formula & symmetry & case & observed & functional & remark & result \\
\hline
monoclinic Hg2CdTeSeS & Cc & - & - & DFT (r2SCAN) & - & volume 29.9 Å³/atom \\
tetragonal CsThCo4Ge4 & P4/mmm & - & - & DFT (r2SCAN) & - & magnetic moment 0.00 μB/atom \\
trigonal CdSe & P3_121 & - & CdSe (P63mc): volume 28.05 Å³/atom (diffraction) & r²SCAN+rVV10 & - & volume 24.1 Å³/atom \\
β-brass (CuZn) & - & (210) surface plane & - & DFT (r2SCAN) & - & surface energy 1.54 J/m2 \\
K2PbSnI2Cl4 & P21/c & (011) surface & - & r²SCAN+rVV10 & perhaps lowered by a distortion & surface energy 0.24 J/m2 \\
Al3RuO6 & C2 & - & - & hybrid DFT (HSE06) & - & calculated least direct gap 2.16 eV; calculated band gap with spin-orbit coupling 1.92 eV; density 5.17 g/cm³; energy above competing phases 38 meV/atom \\
orthorhombic Pd30Zn4As & Amm2 & - & - & DFT (r2SCAN) & - & formation energy -0.17 eV/atom \\
orthorhombic Cs2H(NH2) & Pnna & - & - & hybrid DFT (HSE06) & - & calculated band gap 3.52 eV \\